First-principles data

Pb₃S₂Se in P4/mmm, #123
functional: HISS
calculated largest energy gap near the Fermi level: 0.892 eV
calculated energy gap between occupied and unoccupied states: 0.892 eV

w-InN, In-site Mn, dopant: Mn, 4.17%
functional: DFT-HSE06
remark: doubtful
calculated largest energy gap near the Fermi level: 0.497 eV
experiment: undoped InN (P63mc): band gap = 0.67 eV (direct)

CaAl₂Te₄ in Cccm, #66, Al-site Si, 1 out of 12
functional: DFT-PBEsol
calculated largest energy gap near the Fermi level: 0.857 eV
calculated energy gap between occupied and unoccupied states: 0.000 eV

Li₃UO₄ in I4/mmm, #139
functional: DFT-HSE06
remark: doubtful
calculated largest energy gap near the Fermi level: 3.438 eV

SrZnO₂ in P3₁21, #152, neutral interstitial Zn, 36 atoms/cell
functional: DFT-HSE06
calculated largest energy gap near the Fermi level: 2.660 eV
calculated energy gap between occupied and unoccupied states: 2.660 eV
experiment: SrZnO2 (Pnma): band gap = 3.95 eV (nanostructure, optical absorption edge)

LaCrP₂O₈ in P3̄, #147, P-site Ge, 1 out of 6
functional: DD-RSH-CAM
calculated largest energy gap near the Fermi level: 5.704 eV
calculated energy gap between occupied and unoccupied states: 2.279 eV
total magnetization of the cell: 8 μB
max. atomic spin moment m_s: 2.595 μB

Cd6Zn2Se5Te3 in P3m1
functional: DFT-HSE06
calculated largest energy gap near the Fermi level: 0.887 eV
calculated energy gap between occupied and unoccupied states: 0.887 eV

GaAl₂P₂As in Cm, #8, neutral P vacancy (next to 2 Al and 2 Ga), 36 atoms/cell
functional: TM
calculated largest energy gap near the Fermi level: 0.899 eV
calculated energy gap between occupied and unoccupied states: 0.000 eV